First-principles data

1. Ba3Y (space group Cmmm, no. 65): HSE06 mean atomic volume 54.1 A^3/atom
2. ordered Mg0.2Zn0.8S0.8Se0.2 (space group R3m, no. 160): r2SCAN mean atomic volume 20.8 A^3/atom
3. Cd2Mg3ZnSe6 (space group P1): PBEsol mean atomic volume 26.1 A^3/atom
4. RbKCaSnO4 (space group P2/m, no. 10), -1.5% biaxial strain in the (001) plane: PBEsol+D3 mean atomic volume 14.7 A^3/atom
5. Li2CdSnS4 (space group I-42m, no. 121): MACE-MPA-0+D3(BJ) (machine-learned potential) mean atomic volume 22.0 A^3/atom; vs experimental value: Li2CdSnS4 (Pmn21): volume 22.48 Å³/atom (296 K, diffraction)
6. ordered Nb3Mo0.5W1.5 (space group Amm2, no. 38): HSE06 mean atomic volume 16.8 A^3/atom
7. L12 Pd3Cu: r2SCAN mean atomic volume 14.1 A^3/atom
8. NaGaGe (space group P63/mmc): rSCAN mean atomic volume 23.7 A^3/atom
9. Mg2Y3In (space group P-3m1, no. 164): HSE06 mean atomic volume 27.0 A^3/atom
10. Ti4GaC2Se (space group P-6m2, no. 187): r2SCAN mean atomic volume 13.6 A^3/atom
11. MgIn2Ru3Ir3Sn3 (space group Imm2): r2SCAN mean atomic volume 16.2 A^3/atom
12. Sc2ZrZnC (space group P4/mmm, no. 123): HSE06 mean atomic volume 18.1 A^3/atom
13. NaCdIrH6 (space group F-43m, no. 216), at 5 GPa: PBEsol mean atomic volume 8.5 A^3/atom
14. Sn4P7N (space group R3): PBEsol mean atomic volume 19.6 A^3/atom
15. CdZn3SeTeS2 (space group Amm2): PET-MAD-S 1.6 (machine-learned potential) mean atomic volume 23.9 A^3/atom
16. ordered Cd0.5Hg0.5O (space group R-3m, no. 166): LDA mean atomic volume 15.5 A^3/atom; vs experimental value: Cd0.5Hg0.5O (C2/m): volume 15.04 Å³/atom (diffraction)